Calculations on ScNbO₄ (scandium orthoniobate) in P2/c (keeping the AlNbO₄ lattice) with DFT-HSE06 yield a calculated E_gap of 4.95 eV. As measured, ScNbO4 (P2/c) has an optical gap of 4.8 eV (from a fit with excitons, not a Tauc plot, at room temperature, by diffuse reflectance, on a powder).

With DFT-PBEsol, we obtain for Hf₄SiGe₃ in Pm an enthalpy of formation of -0.77 eV/atom.

With DFT-r2SCAN, we obtain for Cr₆ZnSi in P4/mmm (remark: doubtful; without LO-TO splitting) a maximum zone-center phonon frequency (no LO-TO splitting) of 347 1/cm.

With EV93, we obtain for RbGaGe in P6₃/mmc (keeping the KGaGe lattice) a calculated E_gap of 0.42 eV.

With revTPSS, we obtain for Ge₃S₂Se in P4/mmm (remark: doubtful: it includes the strain energy of another functional's geometry) an enthalpy of formation of -0.23 eV/atom.

Calculations on GaAl₃BAs₅ in R3m ((0001)-plane biaxial strain: +0.75%) with DFT-r2SCAN (remark: without LO-TO splitting) yield a maximum zone-center phonon frequency (no LO-TO splitting) of 630 1/cm.

Calculations on PbSiO₄ in Cmmm with DFT-r2SCAN yield a V/N of 10.8 Å3/atom.

Calculations on W₂Mo₃N₅ in P-6m2 with PET-MAD-S 1.6 (machine-learned potential) yield a single-crystal elastic constant C44 of 69.43 GPa, a Poisson's ratio ν_H in the Hill approximation of 0.337, a polycrystalline P-wave velocity of 6.096 km/s, a transverse elastic wave velocity in the polycrystal of 3.026 km/s and a Θ_D (elastic) of 467.5 K.

Calculations on ZrTiAgIn in P4mm (on the lattice of ZrTiCuIn) with DFT-HSE06 (remark: doubtful) yield a mean Fermi velocity ⟨v_F⟩ of 3.703 10⁵ m/s.

With SG4, we obtain for Y₂SiC₂N₆ in C2/m a harmonic mean of the directional hole effective masses of 1.344 m0.

With r2SCAN+D4, we obtain for BaBiO₂I in I4mm an effective mass of electrons of 0.59 m0.

With DFT (LDA), we obtain for SrAlSn in P-6m2 an enthalpy of formation of -0.47 eV/atom.

With N12, we obtain for TiSi4TaC6 in P3m1 an enthalpy of formation of -0.04 eV/atom.

Calculations on TlRbSe in F-43m with BEEF-vdW yield an enthalpy of formation of -0.73 eV/atom.

Calculations on W (wolfram) in Pm-3n ((110)-plane biaxial strain: -2.4%) with DFT (LDA) yield a V/N of 15.2 Å3/atom. When unstrained W (Pm-3n) is measured, the volume is 16.42 Å³/atom (diffraction).

With DFT-r2SCAN, we obtain for Li₄AgAu₃Se₄ in C2/m (remark: doubtful: it relaxed to a cell whose proportions differ from the given one's by over 8%) a lowest q = 0 optical phonon frequency ν_opt (minus sign if imaginary) of -25.71 1/cm, an ε_∞ (isotropic average) of 5.896 and a polarization-averaged long-wavelength refractive index of 2.428.